Calculated properties

| Crystal | Symmetry | Case | observed | Method | Remark | Result |
|---|---|---|---|---|---|---|
| spinel ZnGa2O4 | Fd-3m, no. 227 | Se on the O site, site fraction 1/16 | - | DD-r2SCANH | - | calculated largest spacing between adjacent energy levels near the Fermi level 3.635 eV; calculated energy of the lowest unoccupied state relative to the highest occupied state 3.635 eV |
| Lu5Ir2 | C2/c | - | - | HSE06 hybrid DFT | doubtful: it includes the strain energy of another functional's geometry | enthalpy of formation -0.8 eV atom⁻¹ |
| In6AlSb7 (indium aluminum antimonide) | I-4m2, no. 119 | neutral In-site vacancy (site 2 of 3), 28-atom cell, μi = μi(pure element) | - | r2SCAN meta-GGA | - | formation energy E_f 3.0 eV |
| CaMg4Ag2 | P42/mnm | - | - | HSE06 hybrid DFT | doubtful: it includes the strain energy of another functional's geometry | enthalpy of formation -0.2 eV atom⁻¹ |
| Co-Ni compound CoNi3 | P-6m2, no. 187 | - | - | DFT (PBEsol) | - | enthalpy of formation 0.0 eV atom⁻¹ |
| MgGeN2 | I-42d, no. 122 | (110) surface plane, 6.6-Å-thick slab | - | DFT (PBEsol) | - | conduction band minimum below the vacuum level 3.6 eV |
| ferroelectric CsH2AsO4 | - | Cl on the O site (site 1 of 2), site fraction 1/16 | - | r2SCAN meta-GGA | - | calculated largest spacing between adjacent energy levels near the Fermi level 2.319 eV; calculated energy of the lowest unoccupied state relative to the highest occupied state 1.114 eV |
| HfB (hafnium boride) | Cmcm, no. 63 | (001) surface plane, 9.6-Å-thick slab | - | HISS | - | electronic density of states near the Fermi level (within about 0.2 eV) 0.489 states/eV per atom |
| wurtzite-stannite Cu2ZnSiSe4 | - | Nb on the Si site, site fraction 1/4 | - | DFT (PBEsol) | - | cell spin magnetic moment 1 μB; largest atomic spin magnetic moment 0.617 μB |
| W3GeSi5 | Fmm2, no. 42 | Bi on the Si site (next to 1 Ge, 4 Si and 5 W), site fraction 1/15 | - | r2SCAN meta-GGA | - | substitution energy 4.4 eV |
| NbWTe4 | Cm | - | - | DFT-LDA | doubtful: it includes the strain energy of another functional's geometry | enthalpy of formation -0.2 eV atom⁻¹ |
| Mg-Mo-Ir compound MgMo4Ir5 | P4/mmm, no. 123 | (110) surface plane, 7.8-Å-thick slab | - | SOGGA | doubtful: it includes the strain energy of another functional's geometry | surface energy per unit area 3.4 J/m^2 |
| Ti-V-Co-Al compound TiVCoAl | F-43m, no. 216 | - | - | PBEsol+SOC | - | largest atomic spin magnetic moment 2.104 μB; largest single-atom μ_orb (magnitude) 0.008 μB |
| LaCoPoO6 | P312, no. 149 | - | - | vdW-DF2 | - | average electron effective mass 1.32 m_e |
| Yb-Pt compound YbPt3 | Pm-3m, no. 221 | - | volume 16.99 Å³/atom (diffraction) | r2SCAN meta-GGA | doubtful | V/N 17 Å^3/atom |
| Ge5Si4C | Cm, no. 8 | neutral Si-site vacancy (site 3 of 4), periodic cell with 30 atoms | - | GFN1-xTB (tight binding) | - | electronic density of states near the Fermi level (within about 0.4 eV) 0.401 states/eV per atom |